Simulation summary

Task: estimate the r²SCAN result for the (010) surface of Cd2HgS2Se [Imm2] (8.4 Å film).
Answer: ionization potential 5.84 eV

Task: estimate the HSE result for ScKS<sub>2</sub> [R-3m, no. 166].
Answer: cell parameter a 3.824 Å, lattice parameter c 21.80 Å, ρ 2.674 g/cc, average nearest-neighbour interatomic distance 2.745 Å and minimum distance between any two atoms 2.612 Å
As measured, ScKS2 (R-3m) has a = 3.811 Å (single crystal, single-crystal X-ray diffraction).

Task: estimate the BEEF-vdW result for neutral Ru on the Ti site (RuTi) (site 2 of 4) in Ru<sub>2</sub>Ti<sub>3</sub> [P4/mmm, no. 123] (40-atom supercell).
Answer: density of states within about 0.4 eV of the Fermi energy 0.607 states/eV per atom

Q: What does HSE06+D3 give for a nanosheet of CaSb<sub>2</sub>F<sub>12</sub> [P-1, no. 2] (1L)?
A: The calculated band gap E<sub>g</sub> is 7.60 eV.